When a (100)-oriented PtPdCaGe2 surface (space group P4/nmm) (8.6 Å film) is calculated with HSE06 (remark: doubtful: it includes the strain energy of another functional's geometry), the surface energy is 1.01 J m⁻². We ran MACE-MPA-0 (machine-learned potential) on Ca2CdAsBi (space group Cmc21) and found that its Hill shear modulus is 19.92 GPa, its VRH Young's modulus is 50.67 GPa, its Voigt-Reuss-Hill Poisson ratio ν_VRH is 0.272, its longitudinal sound velocity vl (polycrystalline) is 3.390 km s⁻¹, its transverse sound velocity vt of the polycrystalline aggregate is 1.898 km s⁻¹ and its elastic-constant Debye temperature TD is 205.6 K. We ran r2SCAN+SOC on a Mg_Sn (q = 0) center in SnPt6Mg (space group P4/mmm) (32-atom cell, from the pure elements) and found that its formation enthalpy is -0.88 eV. We ran HSE06 on a Pb_In center in InZn2AuLa (space group I-4m2) (1 in 5) and found that its DOS within ~0.4 eV of EF is 0.497 states/eV per atom. We ran LDA on InIr2W (space group P4/mmm) and found that its DOS within ~0.4 eV of EF is 0.482 states/eV per atom. When the (10-10) surface of Rh3Sn (space group P63/mmc) (14.5 Å film) is calculated with r²SCAN, the surface energy is 1.43 J m⁻². When InNb4B2P (space group P-6m2) is calculated with SG4, the DOS within ~0.2 eV of EF is 0.241 states/eV per atom. We ran PBEsol on NaCl-type caesium fluoride and found that its average high-frequency dielectric constant is 2.425, its directionally averaged long-wavelength refractive index is 1.557 and its optical anisotropy Δn (ne − no) is 0.000. In the lab, CsF (Fm-3m) shows an electronic permittivity of 2.16 and a refractive index of 1.478 (at 589.3 nm, immersion method). When Ge2SSe (space group P2_1/c) is calculated with r2SCAN+rVV10, the electron effective mass m* is 0.27 m_0. We ran SCAN on Li4TeSeO8 (space group P222_1) and found that its mixing energy relative to Li2TeO4 and Li2SeO4 in the P4122 structure is 7.034 meV/atom. When a (110)-oriented Ni3Rb2S4 surface (space group Fmmm) (7.5 Å film) is calculated with HISS, the calculated energy band gap is 0.71 eV. We ran vdW-DF-cx on an Au_Pt center (site 2 of 5) in Pt12FeV3 (space group P4/mmm) (8.33% Au) and found that its DOS within ~0.4 eV of EF is 1.117 states/eV per atom, its spin polarisation near the Fermi level is 22.03 %, its total magnetization of the cell is 7.678 Bohr magnetons and its maximum spin magnetic moment on a single atom is 3.187 Bohr magnetons. When BiSc4SbS2 (space group C2/c) is calculated with PET-OMAD-S (machine-learned potential), the ΔEf is -1.35 eV/atom. When Ag substituting for Hg (site 2 of 4) in Hg8STe7 (space group Fmm2) (1 in 16) is calculated with r²SCAN, the lattice parameter along the a axis is 9.140 Å, the unit-cell parameter b is 18.24 Å, the c is 12.98 Å, the avg. dopant–NN distance (4 neighbors) is 2.750 Å and the relative change in volume per atom is -1.025 %. We ran r²SCAN on xenotime-type scandium orthoarsenate and found that its lattice parameter along the a axis is 6.743 Å, its c is 6.144 Å, its mass density is 4.371 g/cm³, its mean nearest-neighbour (NN) spacing is 1.769 Å and its shortest interatomic distance d_min is 1.693 Å. Experimentally, it has a = 6.71, c = 6.113 Å (zircon). When a two-dimensional crystal of scandium sesquisulfide (Sc2S3) (space group P-3m1) (1 layer) is calculated with HSE06+D3, the mean nearest-neighbour (NN) spacing is 2.520 Å, the out-of-plane distance between the outermost atoms is 5.837 Å and the lattice parameter along the a axis is 3.716 Å. When a Pb_In center (9-fold site) in In3La5O (space group Fmmm) (1 in 12) is calculated with SOGGA, the DOS within ~0.4 eV of EF is 1.070 states/eV per atom. When a (11-20)-oriented Cu3Co surface (space group P-6m2) (3.7 Å film) is calculated with EAM (force field), the surface energy is 1.89 J m⁻². We ran HSE06 on a (010)-oriented Zn3Se2Te surface (space group Cc) (12.3 Å film) and found that its calculated minimum direct band gap is 2.559 eV. When Sn substituting for Si (site 1 of 2) in Hf2MoPtSi2 (space group Pmc21) (1 in 8) is calculated with r²SCAN, the lattice parameter along the a axis is 4.070 Å, the unit-cell parameter b is 7.681 Å, the c is 6.461 Å, the avg. dopant–NN distance (9 neighbors) is 2.841 Å and the relative change in volume per atom is 2.981 %. We ran HSEsol on a (11-20)-oriented OsCrKO6 surface (space group P312) (5.1 Å film) (remark: not the ground state) and found that its magnetic moment per atom is 0.11 μB/atom. When SnPb4Te5 (space group Immm) is calculated with PBEsol, the Hill shear modulus is 28.04 GPa, the VRH Young's modulus is 69.70 GPa, the Voigt-Reuss-Hill Poisson ratio ν_VRH is 0.243, the longitudinal sound velocity vl (polycrystalline) is 3.215 km s⁻¹ and the transverse sound velocity vt of the polycrystalline aggregate is 1.874 km s⁻¹. When a (100)-oriented Hg2MgSe3 surface (space group Imm2) (4.3 Å film) is calculated with HSE06, the calculated minimum direct band gap is 2.463 eV. We ran TASK on a (001)-oriented AgRu5Y6 surface (space group Immm) (7.2 Å film) and found that its DOS within ~0.2 eV of EF is 1.016 states/eV per atom.